First-principles data

delafossite CuAlO2 (R-3m), temperature: 300, grain: 20; r2SCAN+U; r²SCAN+U Boltzmann transport lattice thermal conductivity κ_lat along [001] at room temperature 67.11 W/m-K [experiment: thermal conductivity = 3.5 W/(m K) (delafossite, 298 K, bulk material)]
IrVO4 (C2/m), temperature: 300, grain: 50; r2SCAN+U; r²SCAN+U Boltzmann transport lattice thermal conductivity κ_lat along [001] at room temperature 11.44 W/m-K; normalised phonon thermal conductivity κph/κph,bulk at grain size d = 50 nm and T = 300 K (r2SCAN+U) 37 %
NaTi2Cl9 (P63/m), temperature: 300; r2SCAN+U+rVV10; r²SCAN+U Boltzmann transport lattice thermal conductivity κ_lat along [001] at room temperature 0.83 W/m-K
Cu₃Ta₇O₁₉ (#2), temperature: 300; r2SCAN+U; r²SCAN+U Boltzmann transport lattice thermal conductivity κ_lat along [001] at room temperature 2.73 W/m-K
calcium metavanadate (#12), temperature: 300; r2SCAN+U; r²SCAN+U Boltzmann transport lattice thermal conductivity κ_lat along [001] at room temperature 3.27 W/m-K
magnesium cobaltite (#227), temperature: 300; r2SCAN+U; r²SCAN+U Boltzmann transport lattice thermal conductivity κ_lat along [001] at room temperature 68.57 W/m-K; r2SCAN+U isotope effect P = κ_pure/κ_nat − 1 on the lattice thermal conductivity at room temperature 1.3 %
BaCu₂O₄ (#69), temperature: 300; r2SCAN+U; r²SCAN+U Boltzmann transport lattice thermal conductivity κ_lat along [001] at room temperature 22.01 W/m-K
KScMo₃O₈ (#186), temperature: 300; r2SCAN+U; r²SCAN+U Boltzmann transport lattice thermal conductivity κ_lat along [001] at room temperature 0.63 W/m-K
CsNi₂CoO₆ (#162), temperature: 300; r2SCAN+U+rVV10; r²SCAN+U Boltzmann transport lattice thermal conductivity κ_lat along [001] at room temperature 2.14 W/m-K
Ca₅Mg₄V₆O₂₄ (#98), temperature: 300; r2SCAN+U; r²SCAN+U Boltzmann transport lattice thermal conductivity κ_lat along [001] at room temperature 2.76 W/m-K
hexagonal delafossite YCuO₂, temperature: 300; r2SCAN+U; r²SCAN+U Boltzmann transport lattice thermal conductivity κ_lat along [001] at room temperature 28.18 W/m-K
delafossite LaCuO₂, temperature: 300; r2SCAN+U; r²SCAN+U Boltzmann transport lattice thermal conductivity κ_lat along [001] at room temperature 22.32 W/m-K
Ba3WO6 (I41/a), temperature: 300; r2SCAN+U; r²SCAN+U Boltzmann transport lattice thermal conductivity κ_lat along [001] at room temperature 0.77 W/m-K
mercurous tungstate (#15), temperature: 300; r2SCAN+U+rVV10; r²SCAN+U Boltzmann transport lattice thermal conductivity κ_lat along [001] at room temperature 2.61 W/m-K
SrCu10O6 (Pnna), temperature: 300; r2SCAN+U; r²SCAN+U Boltzmann transport lattice thermal conductivity κ_lat along [001] at room temperature 1.12 W/m-K
layered LCO (#166), temperature: 300, grain: 20; r2SCAN+U; r²SCAN+U Boltzmann transport lattice thermal conductivity κ_lat along [001] at room temperature 8.46 W/m-K [experiment: thermal conductivity = 4 W/(m K) (polycrystal, 280 K, steady-state)]
TiNb₃O₆ (#148), temperature: 300, grain: 50; r2SCAN+U; r²SCAN+U Boltzmann transport lattice thermal conductivity κ_lat along [001] at room temperature 14.17 W/m-K; normalised phonon thermal conductivity κph/κph,bulk at grain size d = 50 nm and T = 300 K (r2SCAN+U) 36 %
Rb₄Cu₂HgO₄ (#12), temperature: 300; r2SCAN+U; r²SCAN+U Boltzmann transport lattice thermal conductivity κ_lat along [001] at room temperature 0.73 W/m-K
MgNiO₃ (#148), temperature: 300; r2SCAN+U; r²SCAN+U Boltzmann transport lattice thermal conductivity κ_lat along [001] at room temperature 18.83 W/m-K; r2SCAN+U isotope effect P = κ_pure/κ_nat − 1 on the lattice thermal conductivity at room temperature 2.7 %
2H-barium nickelate (#194), temperature: 300; r2SCAN+U+rVV10; r²SCAN+U Boltzmann transport lattice thermal conductivity κ_lat along [001] at room temperature 43.83 W/m-K
Zn2NiO4 (P4122), temperature: 300; r2SCAN+U; r²SCAN+U Boltzmann transport lattice thermal conductivity κ_lat along [001] at room temperature 15.74 W/m-K
Al2TiV2O10 (P-1), temperature: 300; r2SCAN+U; r²SCAN+U Boltzmann transport lattice thermal conductivity κ_lat along [001] at room temperature 10.46 W/m-K
NaCuO (#139), temperature: 300; r2SCAN+U; r²SCAN+U Boltzmann transport lattice thermal conductivity κ_lat along [001] at room temperature 5.38 W/m-K
sodium cuprate(III) (#12), temperature: 300; r2SCAN+U; r²SCAN+U Boltzmann transport lattice thermal conductivity κ_lat along [001] at room temperature 7.45 W/m-K
delafossite CuCoO₂, temperature: 300; r2SCAN+U; r²SCAN+U Boltzmann transport lattice thermal conductivity κ_lat along [001] at room temperature 114.50 W/m-K
SrPbCu₄O₄ (#2), temperature: 300; r2SCAN+U; r²SCAN+U Boltzmann transport lattice thermal conductivity κ_lat along [001] at room temperature 1.03 W/m-K
delafossite CuRhO₂, temperature: 300; r2SCAN+U; r²SCAN+U Boltzmann transport lattice thermal conductivity κ_lat along [001] at room temperature 67.25 W/m-K
Al₂WO₆ (#136), temperature: 300, grain: 20; r2SCAN+U; r²SCAN+U Boltzmann transport lattice thermal conductivity κ_lat along [001] at room temperature 14.37 W/m-K
CuTeCl₅ (#5), temperature: 300; r2SCAN+U+rVV10; r²SCAN+U Boltzmann transport lattice thermal conductivity κ_lat along [001] at room temperature 0.88 W/m-K
CuGaCl4 (P-42c), temperature: 300; r2SCAN+U+rVV10; r²SCAN+U Boltzmann transport lattice thermal conductivity κ_lat along [001] at room temperature 0.95 W/m-K
Hg₂Ni₃O₈ (#12), temperature: 300; r2SCAN+U; r²SCAN+U Boltzmann transport lattice thermal conductivity κ_lat along [001] at room temperature 8.80 W/m-K
ZnNiO₃ (#148), temperature: 300; r2SCAN+U; r²SCAN+U Boltzmann transport lattice thermal conductivity κ_lat along [001] at room temperature 9.38 W/m-K